First-principles data

(0 1 0)-oriented Cs2LiSb surface (Cmcm, No. 63), 13.1 Å thin film
functional: SG4
remark: doubtful: it includes the strain energy of another functional's geometry
surface energy γ: 0.40 J/m^2

Ba3Y4O9 (R3, No. 146)
functional: PBEsol
theoretical bandgap energy: 3.43 eV
experiment: band gap = 5.59 eV (powder, diffuse reflectance)

NpSeO5 (P21/m), sheet, 2 layers
functional: HSE06+D3(BJ)
remark: doubtful: the result may owe much to the strain of another method's geometry
ionization potential: 7.91 eV

ordered MoP1.5As0.5 (Cm, No. 8)
functional: r2SCAN+D3(BJ)
DOS within ~0.4 eV of EF: 0.172 states/eV per atom

half-Heusler MgCuSb
functional: PBEsol
heat of formation: -0.29 eV/atom

NbNi14Zn (P4/mmm, No. 123), Ru replacing Ni (site 4 of 5), substitution level 1/28
functional: PBEsol
DOS within ~0.4 eV of EF: 1.380 states/eV per atom
spin polarization near the Fermi level: -37.79 %
total spin moment per cell: 10.72 Bohr magnetons
largest atomic spin magnetic moment: 0.705 Bohr magnetons

ordered Ga0.6Al0.4P0.2As0.8 (P1, No. 1), S replacing As (site 4 of 4), substitution level 1/12
functional: r2SCAN
substitution energy E_sub: 0.70 eV

(0 0 1)-oriented BaSr4Ca8 surface (C2/m, No. 12), 16.4 Å thin film
functional: HSE06
work function φ: 2.54 eV